First-principles data

In the lab, GaP (F-43m) shows an electron affinity of 4 eV (300 K). The (001) surface of GaP (P42/mnm) (7.7 Å film) was studied in PBEsol+D3, where its conduction band minimum below the vacuum level equals 4.0 eV. triclinic Rb₂K₂LiAgAs₂ (P1̄) was studied in MACE-MPA-0 (machine-learned potential), where its formation energy equals -0.4 eV per atom. Within BLYP, Ru substituting for Zr in AlB2-type ZrB2 (P6/mmm) (1 in 8) is found to have a DOS within ~0.4 eV of EF of 0.241 states/eV per atom. Within r2SCAN, the neutral rhodium vacancy (VRh) (site 1 of 3) in orthorhombic Sc₆Rh₅Ge (Immm) (24 atoms per supercell) is found to have a mean outward relaxation of the nearest neighbours around the defect of -0.025 angstrom and a largest displacement of a host atom of 0.096 angstrom. Within optB88-vdW, a (110) slab of cubic WAu (Pm3̄m) (thickness t = 9.0 Å) is found to have a workfunction of 5.1 eV. Within LDA, MnCoPd2Ni8 (I4mm) is found to have a net magnetization of 0.8 μ_B/atom. A (100) slab of trirutile WV₂O₆ (thickness t = 9.3 Å) was studied in PBEsol (remark: doubtful), where its surface energy per unit area equals 0.9 J/m^2. The (10-10) surface of SrAu2In (P63/mmc) (8.3 Å film) was studied in PBEsol, where its workfunction equals 3.5 eV. Within PBEsol, a (112̄0) slab of trigonal CaMn₂Sb₂ (P3̄m1) (thickness t = 8.3 Å) (remark: not the ground state) is found to have a workfunction of 3.9 eV. A silicon atom occupying an indium lattice site (SiIn) in trigonal BaInSnH (P3m1) (substituted fraction x = 1/9) was studied in EV93, where its calculated width of the largest electronic gap close to EF equals 0.213 eV and its calculated HOMO-LUMO energy gap ΔEHL equals 0.000 eV. When Cu3SbS4 (I-42m) is measured, the volume is 19.49 Å³/atom (diffraction). Within PBEsol, enargite-type Cu₃SbS₄ is found to have a cell volume per atom of 19 A^3/atom. Within HSE06, the (11-20) surface of BaRuPtO6 (P312) (5.3 Å film) is found to have an ionisation energy of 7.1 eV. The neutral bismuth vacancy (VBi) in trigonal Y₃As₂Bi (P3̄m1) (24 atoms per supercell) was studied in OFR2, where its DOS within ~0.4 eV of EF equals 0.309 states/eV per atom. The neutral oxygen vacancy (VO) in orthorhombic SrScPO (Pmc2₁) (vs. pure elements, 32 atoms/cell) was studied in r2SCAN, where its formation enthalpy equals 7.0 eV. A (100) slab of orthorhombic ordered Rb₀.₅Li₀.₅Cl (Cmcm) (thickness t = 8.2 Å) was studied in r2SCAN, where its ionisation energy equals 6.7 eV. Within r2SCAN+rVV10, a (110) slab of orthorhombic NiSi (Pmmn) (thickness t = 8.8 Å) (remark: doubtful: it includes the strain energy of another functional's geometry) is found to have a surface energy per unit area of 1.3 J/m^2.